Calculated properties

| crystal | symmetry | theory | ΔH$_{f}$ [eV per atom] | measured |
|---|---|---|---|---|
| D03 Fe$_{3}$Ga | - | HSEsol | -0.07 | - |
| BaMn$_{2}$As$_{2}$ | I4/mmm | r2SCANh | -1.05 | - |
| Tl-2212 (Tl$_{2}$Ba$_{2}$CaCu$_{2}$O$_{8}$) | - | PBE+D3 | -1.57 | - |
| GaMo$_{4}$S$_{8}$ | F$\bar{4}$3m | HSE | -0.89 | - |
| orthorhombic LaFeO3 | Pnma | LDA | -2.72 | formation enthalpy = -1374 kJ/mol (298 K) |
| pyrophanite (MnTiO$_{3}$) | - | optB86b-vdW | -2.59 | formation enthalpy = -1358.5 kJ/mol, or -2.8161 eV/atom (298 K) |
| alpha-Al$_{2}$O$_{3}$ | R$\bar{3}$c | vdW-DF3-opt2 | -3.26 | formation enthalpy = -1675.7 kJ/mol (rhombohedral, 298 K) |
| α-Ag$_{3}$VO$_{4}$ | - | r2SCANh | -1.27 | - |
| chalcopyrite AgGaS$_{2}$ | - | r²SCAN | -0.63 | formation enthalpy = -302.8 kJ/mol (298 K, EMF) |
| HfB2O5 | P21/c | BLYP | -2.87 | - |
| A15 Nb$_{3}$Sn | - | vdW-DF-cx | -0.20 | NbSn0.3333 (alloy, Pm-3n): formation enthalpy = -21.59 kJ/mol (298 K, Knudsen effusion mass spectrometry at high temperature) |
| rock-salt ScN | - | B3LYP | -2.11 | formation enthalpy = -285 kJ/mol, or -1.48 eV/atom (298 K) |